First-principles data

When SrMoO$_{3}$(HAsO$_{4}$)·H$_{2}$O (space group C2/c) is calculated with HSE06 hybrid DFT, the computed minimum direct band gap is 4.78 eV and the computed E$_{g}$^SOC is 4.78 eV. When sodium scandium diphosphate (space group P2$_{1}$/c) is calculated with HSE06 hybrid DFT, the computed minimum direct band gap is 7.14 eV and the computed E$_{g}$^SOC is 7.14 eV. When Tl$_{2}$AgSrCl$_{5}$ (space group Cmc2$_{1}$) is calculated with r2SCAN+rVV10, the computed minimum direct band gap is 3.60 eV and the computed E$_{g}$^SOC is 3.28 eV. We ran r2SCAN meta-GGA on Ca$_{9}$In$_{3}$N$_{2}$ (space group P$\bar{3}$m1) and found that its computed minimum direct band gap is 0.09 eV. We ran HSE06 hybrid DFT on Tl3Ce2YSe6 (space group C2/m) and found that its computed minimum direct band gap is 2.35 eV. When Li$_{3}$Rh$_{2}$NpS$_{6}$ (space group C2/m) is calculated with HSE06 hybrid DFT, the computed minimum direct band gap is 1.37 eV. We ran HSE06 hybrid DFT on CsRbAsP$_{2}$ (space group Fmmm) and found that its computed minimum direct band gap is 1.24 eV and its computed E$_{g}$^SOC is 1.21 eV. We ran HSE06 hybrid DFT on Li2Mg5H12 (space group C2/m) and found that its computed minimum direct band gap is 3.27 eV and its computed E$_{g}$^SOC is 2.87 eV. We ran HSE06 hybrid DFT on Na$_{3}$Cr$_{3}$VO$_{8}$ (space group C2) and found that its computed minimum direct band gap is 3.03 eV. We ran HSE06 hybrid DFT on SrSn$_{2}$P$_{2}$ (space group R$\bar{3}$m) and found that its computed minimum direct band gap is 0.21 eV, its computed E$_{g}$^SOC is 0.06 eV and its computed minimum direct band gap with spin-orbit coupling is 0.17 eV. When Ga4Se3 (space group Pnnm) is calculated with r2SCAN meta-GGA, the computed minimum direct band gap is 0.95 eV. We ran HSE06 hybrid DFT on zinc telluride (space group F$\bar{4}$3m) and found that its computed minimum direct band gap is 2.32 eV, its computed E$_{g}$^SOC is 2.01 eV and its computed minimum direct band gap with spin-orbit coupling is 2.01 eV. In experiments on ZnTe (F-43m), the band gap is 2.26 eV (cubic, 300 K) and the band gap is 2.3 eV (bulk). We ran HSE06 hybrid DFT on AgBr$_{2}$Cl (space group Cm) and found that its computed minimum direct band gap is 1.86 eV and its computed E$_{g}$^SOC is 1.70 eV. When K$_{2}$TiSnO$_{4}$ (space group Pmmn) is calculated with r2SCAN meta-GGA, the computed minimum direct band gap is 3.22 eV and the computed E$_{g}$^SOC is 2.93 eV. When HgCdS$_{2}$ (space group P2$_{1}$/m) is calculated with r2SCAN+rVV10, the computed minimum direct band gap is 0.89 eV and the computed E$_{g}$^SOC is 0.89 eV. When orthorhombic silver(I) chromate is calculated with HSE06 hybrid DFT, the computed minimum direct band gap is 2.55 eV and the computed E$_{g}$^SOC is 2.45 eV. Measurements on it find a band gap of 1.74 eV (orthorhombic, powder, UV-vis diffuse reflectance). We ran GW (G0W0@r2SCAN) on SeS (space group C2) and found that its computed minimum direct band gap is 2.77 eV, its quasiparticle weight at the valence band maximum is 0.74, its quasiparticle renormalization factor Z at the CBM is 0.76, its computed E$_{g}$^SOC is 2.50 eV and its computed minimum direct band gap with spin-orbit coupling is 2.76 eV. When Np$_{2}$H$_{2}$I$_{3}$Cl (space group P3m1) is calculated with HSE06 hybrid DFT, the computed minimum direct band gap is 2.57 eV. We ran HSE06 hybrid DFT on defect chalcopyrite CdIn2Te4 (space group I-4) and found that its computed minimum direct band gap is 1.67 eV, its computed E$_{g}$^SOC is 1.36 eV and its computed minimum direct band gap with spin-orbit coupling is 1.36 eV. Experimentally, CdIn2Te4 (I-4) has a smallest direct gap of 1.25 eV (293 K, unpolarized, optical absorption) and a band gap of 1.15 eV (indirect). When Mg$_{2}$VN$_{3}$ (space group Cmc2$_{1}$) is calculated with HSE06 hybrid DFT, the computed minimum direct band gap is 3.42 eV and the computed E$_{g}$^SOC is 3.06 eV. We ran HSE06 hybrid DFT on SnN$_{2}$S$_{2}$ (space group C2/m) and found that its computed minimum direct band gap is 2.77 eV, its computed E$_{g}$^SOC is 2.48 eV and its computed minimum direct band gap with spin-orbit coupling is 2.77 eV. We ran HSE06 hybrid DFT on Na$_{2}$AgAlP$_{2}$ (space group Ibam) and found that its computed minimum direct band gap is 1.77 eV and its computed E$_{g}$^SOC is 1.77 eV. We ran r2SCAN meta-GGA on Na2Nb4O11 (space group Cc) and found that its computed minimum direct band gap is 3.44 eV. In experiments on Na2Nb4O11 (C2/c), the band gap is 3.6 eV (powder). When Na$_{3}$Co$_{2}$MnO$_{6}$ (space group C2/m) is calculated with HSE06 hybrid DFT, the computed minimum direct band gap is 2.82 eV. We ran HSE06 hybrid DFT on NiMnO2F2 (space group P2/c) and found that its computed minimum direct band gap is 3.57 eV. When rubidium tetrafluoroborate (space group Pnma) is calculated with HSE06 hybrid DFT, the computed minimum direct band gap is 10.36 eV and the computed E$_{g}$^SOC is 10.32 eV. We ran HSE06 hybrid DFT on Mn$_{5}$(TeO$_{3}$)$_{4}$Cl$_{2}$ (space group P2$_{1}$/c) and found that its computed minimum direct band gap is 3.84 eV and its computed E$_{g}$^SOC is 3.75 eV. When CuAs$_{2}$O$_{6}$ (space group C2/m) is calculated with HSE06 hybrid DFT, the computed minimum direct band gap is 3.69 eV. When Ba3GeO (space group I4/mcm) is calculated with HSE06 hybrid DFT, the computed minimum direct band gap is 0.32 eV, the computed E$_{g}$^SOC is 0.28 eV and the computed minimum direct band gap with spin-orbit coupling is 0.28 eV. As measured, Ba3GeO (Pnma) has an optical gap of 0.58 eV (at an unstated temperature, by diffuse reflectance, on a polycrystal). When C$_{12}$H$_{10}$Br$_{2}$O$_{6}$ (space group P2$_{1}$/c) is calculated with HSE06 hybrid DFT, the computed minimum direct band gap is 2.80 eV and the computed E$_{g}$^SOC is 2.80 eV. We ran r2SCAN+rVV10 on PbSnBr$_{4}$ (space group C2/m) and found that its computed minimum direct band gap is 2.38 eV and its computed E$_{g}$^SOC is 1.93 eV. When Na$_{2}$Pb(CO$_{3}$)$_{2}$ (space group R$\bar{3}$) is calculated with r2SCAN meta-GGA, the computed minimum direct band gap is 3.96 eV and the computed E$_{g}$^SOC is 3.49 eV.